{"formula": "La3Pd7Ge4", "sg": "C2/m", "xc": "r2SCAN", "bulk modulus [GPa]": 108}
{"formula": "CaNdCoO4", "sg": "I4mm", "xc": "r2SCAN+U", "bulk modulus [GPa]": 177}
{"formula": "Hf9W4Co", "sg": "P63/mmc", "xc": "r2SCAN", "bulk modulus [GPa]": 154}
{"formula": "PtSeS", "sg": "P3m1", "xc": "r2SCAN+rVV10", "bulk modulus [GPa]": 49}
{"formula": "Na4Ca2MgGe2N6", "sg": "C2/m", "xc": "r2SCAN", "bulk modulus [GPa]": 86}
{"formula": "HgGa4Sb4Te", "sg": "R3m", "xc": "r2SCAN+rVV10", "bulk modulus [GPa]": 53}
{"formula": "Ba3SiBr2", "sg": "Immm", "xc": "r2SCAN+rVV10", "bulk modulus [GPa]": 24}
{"formula": "Au2TeS", "sg": "Cm", "xc": "r2SCAN+D4", "bulk modulus [GPa]": 28}
{"formula": "YMn4Ga4Al4", "sg": "I4/mmm", "xc": "r2SCAN", "bulk modulus [GPa]": 82}
{"formula": "NaNiIO6", "sg": "P312", "xc": "r2SCAN", "bulk modulus [GPa]": 70}
{"formula": "Pr2WC2", "sg": "P42/mnm", "xc": "r2SCAN", "bulk modulus [GPa]": 133}
{"formula": "Cs2WSe4", "sg": "Pnma", "xc": "r2SCAN+rVV10", "bulk modulus [GPa]": 16}
{"formula": "SnS", "sg": "Cmc21", "xc": "r2SCAN+rVV10", "bulk modulus [GPa]": 29, "measured": "SnS (alpha): bulk modulus 36.6 GPa"}
{"formula": "CuGaTeS", "sg": "I212121", "xc": "r2SCAN", "bulk modulus [GPa]": 66}
{"formula": "Sc2Hf3N4", "sg": "P-3m1", "xc": "r2SCAN", "bulk modulus [GPa]": 213}
{"formula": "Cr2B", "sg": "I4/mcm", "xc": "r2SCAN", "bulk modulus [GPa]": 314}
{"formula": "Au2HfIn", "sg": "Fm-3m", "xc": "r2SCAN", "bulk modulus [GPa]": 145}
{"formula": "Mg2Co3AlS8", "sg": "R-3m", "xc": "r2SCAN", "bulk modulus [GPa]": 100}
{"formula": "La4Ga3Ge", "sg": "Pmm2", "xc": "r2SCAN", "bulk modulus [GPa]": 53}
{"formula": "CuPdF4", "sg": "C2/m", "xc": "r2SCAN", "bulk modulus [GPa]": 93}
{"formula": "Ca3IrSi3", "sg": "Cmcm", "xc": "r2SCAN", "bulk modulus [GPa]": 79}
{"formula": "Cd4Se3S", "sg": "R3m", "xc": "r2SCAN", "bulk modulus [GPa]": 53}
{"formula": "BaNi3V2O8(OH)2", "sg": "R-3m", "xc": "r2SCAN+U", "bulk modulus [GPa]": 102}
{"formula": "cubic double perovskite Ba2YTaO6", "xc": "r2SCAN", "bulk modulus [GPa]": 151, "measured": "bulk modulus 157 GPa (powder, synchrotron X-ray diffraction in a diamond anvil cell)"}